With PBEsol, we obtain for cubic AlP (+2.4% isotropic strain within the (001) plane) a longitudinal speed of sound in a polycrystal of 7.780 km/s, a transverse speed of sound in a polycrystal of 4.439 km/s and an elastic Debye temperature of 533.4 K. When unstrained AlP (F-43m) is measured, the Debye temperature is 687 K (300 K).
Calculations on InN (+1.2% isotropic strain within the (0001) plane) with GFN1-xTB (tight binding) yield an energy relative to the unstrained cell of 2.063 meV/atom and a mean in-plane stress, positive in tension of 1.550 GPa.
Calculations on L12 Pt3Sn [Pm-3m] with PBEsol yield an energy of formation of -0.40 eV per atom. As measured, it has a formation enthalpy of -200.8 kJ/mol, or -0.5204 eV/atom (298 K, direct calorimetry).
With PET-OMat-S (machine-learned potential), we obtain for Al2AsSb [P-4m2] (+2% biaxial strain in the (001) plane) a volume of 27.3 Å³ per atom.